Cd$_4$Sc [I4/m]
functional: DFT-LDA
heat of formation: -0.16 eV per atom

SiGe [I-4m2]
functional: MACE-MPA-0 (machine-learned potential)
heat of formation: 0.01 eV per atom

ReSn2S3Se3 [P3m1]
functional: rev-vdW-DF2
heat of formation: -0.27 eV per atom

Cd3Zn3Se2Te4 [P3m1]
functional: PET-MAD-S 1.6 (machine-learned potential)
heat of formation: -0.63 eV per atom

In4BAsSb4 [R3m]
functional: vdW-DF-cx
heat of formation: 0.15 eV per atom

Hf2Ag [I4/mmm]
functional: RPBE
heat of formation: -0.11 eV per atom

GeC [Pm]
functional: DFT (r2SCAN)
heat of formation: 0.77 eV per atom

Mg$_4$Cl$_5$F$_3$ [P$\bar{4}$3m]
functional: PET-MAD-S 1.6 (machine-learned potential)
heat of formation: -2.30 eV per atom

NbTi$_2$Hf$_2$N$_5$ [Cm]
functional: PET-OMat-S (machine-learned potential)
heat of formation: -1.63 eV per atom

ordered Ge$_{0.75}$Si$_{0.25}$O$_2$ [R$\bar{3}$]
functional: DFT (PBE)
heat of formation: -1.51 eV per atom

Pt$_2$EuS$_2$Se [P4$_1$2$_1$2]
functional: PBE+U
heat of formation: -1.05 eV per atom

TiSnCa$_2$O$_6$ [Amm2]
functional: DFT (PBE)
heat of formation: -2.60 eV per atom

MoTaN$_2$ [P$\bar{3}$m1]
functional: PW91
remark: doubtful: it includes the strain energy of another functional's geometry
heat of formation: -0.91 eV per atom

WFe [Cmmm]
functional: DFT (PBEsol)
heat of formation: 0.13 eV per atom

PtPdNi2 [P4mm]
functional: DFT (PBE)
heat of formation: -0.02 eV per atom

HgMg3S2Se2 [Pmm2]
functional: DFT (PBEsol)
heat of formation: -1.02 eV per atom

SnMn$_3$Sr$_6$O$_{14}$ [Amm2]
functional: PBE+U
heat of formation: -2.62 eV per atom

beta-Li3PO4 [Pmn21]
functional: DFT (PBEsol)
heat of formation: -2.47 eV per atom
experiment: formation enthalpy = -2096 kJ/mol (powder, 298.15 K, evaluated thermochemical data)

AgCuAs2Se2 [Pmn21]
functional: DFT (PBE)
heat of formation: -0.09 eV per atom

NiIrRu$_2$ [Pmm2]
functional: DFT (PBEsol)
heat of formation: 0.06 eV per atom

Ni$_3$PtSiGe$_3$ [Pm]
functional: DFT (PBEsol)
heat of formation: -0.46 eV per atom

Al$_4$PtCoIr$_2$ [Cmmm]
functional: MACE-MPA-0 (machine-learned potential)
heat of formation: -0.85 eV per atom

Ni$_3$IrGe$_2$Si$_2$ [Pm]
functional: MACE-MPA-0 (machine-learned potential)
heat of formation: -0.43 eV per atom

NaLaHfNbO6 [F-43m]
functional: DFT (r2SCAN)
heat of formation: -3.23 eV per atom